Simulation summary

## tetragonal Ba4Zn3AgGe4 (space group I-42m)
HSE06 results
theoretical band gap: 0.0 eV

## tetragonal cesium tellurate (space group I4/mmm)
HSE06 results
cell volume per atom: 19 Å³/atom

## MgZrZn (space group P4/nmm), +1.2% biaxial strain in the (001) plane
PBEsol results
wavenumber of the lowest-lying optical phonon at the Brillouin zone centre (negative if imaginary): 71.79 cm⁻¹

## tetragonal ordered CaSe0.5Te0.5 (space group P4/mmm)
HSE06 results
theoretical band gap: 2.6 eV

## hexagonal zirconium disilicide (space group P6422)
LDA (VWN) results
DOS within ~0.2 eV of E_F: 0.467 states/eV per atom

## MgCdSe2 (space group I-42d)
PBEsol results
static refractive index n(0) averaged over directions: 2.428

## orthorhombic silicon carbide (space group Cmmm)
PBEsol+D3(BJ) results
cell volume per atom: 14 Å³/atom
lab value: SiC (R3m): volume 10.36 Å³/atom (diffraction)

## MgHfIrIn (space group F-43m)
r2SCAN results
crystallographic density D_x: 11.66 g/cm^3
mean nearest-neighbour (NN) spacing: 2.867 Å
cell parameter a: 6.622 Å
mean bond length between the In site and its 8 nearest neighbours: 2.867 Å

## rhombohedral ordered Sc0.4In0.4Al0.2N (space group R3m), cell parameters taken from Sc2Ga2AlN5
r2SCAN results
remark: without LO-TO splitting
top zone-centre optical mode: 779 cm⁻¹

## hexagonal aluminum oxide (space group P63/mmc)
MACE-MPA-0 (machine-learned potential) results
cell volume per atom: 9 Å³/atom
lab value: Al2O3 (R-3c): volume 8.48 Å³/atom (diffraction)

## monoclinic CaSnF6 (space group C2/m)
r2SCAN results
theoretical E_g^dir: 6.670 eV

## rhombohedral GaAlB3N5 (space group R3m), (0001)-plane biaxial strain: +0.75%
HSEsol results
theoretical E_g^dir: 4.999 eV
E_strain: 1.816 meV atom⁻¹
mean in-plane stress σ_∥ (positive = tensile): 4.964 GPa

## LiZn2GaS4 (space group I-42m)
r2SCAN results
electron effective mass m*: 0.25 m0

## tetragonal TiPdIrAu (space group I-4m2), cell parameters taken from TiPdNiAu
LDA results
DOS within ~0.2 eV of E_F: 0.503 states/eV per atom
mean Fermi speed: 4.245 10⁵ m/s

## tetragonal ordered Cs0.5Rb0.5SrAs (space group P4mm)
r2SCAN results
ΔH_f: -1.0 eV/atom

## orthorhombic ZrSnS2Se2 (space group Imm2)
PBEsol results
cell volume per atom: 25 Å³/atom

## orthorhombic Al3PAs2 (space group Imm2)
r2SCAN results
cell volume per atom: 22 Å³/atom

## tetragonal Nb2Pd (space group I4/mcm)
r²SCAN+D3(BJ)-ATM results
remark: doubtful: the average over energy may be far from the value at the Fermi level itself, and can even change the other way
DOS within ~0.2 eV of E_F: 1.032 states/eV per atom

## MnGaGe (space group P4/nmm), -3.6% biaxial strain in the (100) plane, other dimensions held
r2SCAN results
DOS within ~0.2 eV of E_F: 0.476 states/eV per atom
near-E_F spin polarization: 13.35 %
maximum atom-resolved spin moment: 2.841 μB
E_strain: 23.94 meV atom⁻¹
mean in-plane stress σ_∥ (positive = tensile): -7.434 GPa
lab value: unstrained MnGaGe (Cu2Sb type, P4/nmm): ordered moment 1.66 μB (for Mn, M(I) site)

## Ba2MgAu (space group P3m1)
PBEsol results
elastic constant C33: 24.85 GPa
elastic constant C44: 5.73 GPa
direction-averaged Drude plasma frequency: 2.612 eV
Drude ħω_p (ab-plane component): 2.680 eV
intraband plasma energy for polarisation parallel to the c axis: 2.473 eV
direction-averaged ρλ: 20.85 10⁻¹⁶ Ω m²

## half-Heusler NbIrGe (space group F-43m)
optB88-vdW results
B_0: 186 GPa

## rhombohedral LiAgPb2I6 (space group R3), pressure: 4 GPa
HSE06 results
theoretical E_g^dir: 3.345 eV

## Zn6S2TeSe3 (space group P1), -1.5% uniaxial strain along [001]
r2SCAN results
E_strain: 1.335 meV atom⁻¹
uniaxial stress (+ tensile, − compressive): -1.255 GPa

## hexagonal magnesium nitride (space group P63/mmc), (0001)-plane biaxial strain: -0.75%
r2SCAN results
cell volume per atom: 12 Å³/atom

## triclinic Al4SeS3H4 (space group P1)
HSE06+D3(BJ) results
cell volume per atom: 19 Å³/atom

## Eu4Pt (space group P2/m)
HSE06 results
DOS within ~0.2 eV of E_F: 0.615 states/eV per atom
near-E_F spin polarization: 31.40 %
maximum atom-resolved spin moment: 6.991 μB

## TaCuGe (space group P4/nmm)
BLYP results
remark: doubtful: it includes the strain energy of another functional's geometry
ΔH_f: 0.0 eV/atom

## VRuFe4 (space group F-43m), on the lattice of TaRuFe4
WC results
remark: doubtful
net spin moment: 1.3 Bohr magnetons per atom

## ilmenite-type zinc metagermanate (space group R-3), cell parameters taken from ZnTiO3
HSE06+BSE results
refractive index at 589 nm including excitonic effects: 2.064

## trigonal PtPd2 (space group P-3m1), (0001)-plane biaxial strain: +1%
HSE12s results
cell volume per atom: 15 Å³/atom

## tetragonal NaLaTiO4 (space group P4/nmm)
DD-r²SCANH results
theoretical E_g^dir: 5.354 eV

## BaMnWO6 (space group P312), -2% uniaxial strain along [11-20]
HSEsol results
maximum atom-resolved spin moment: 2.929 μB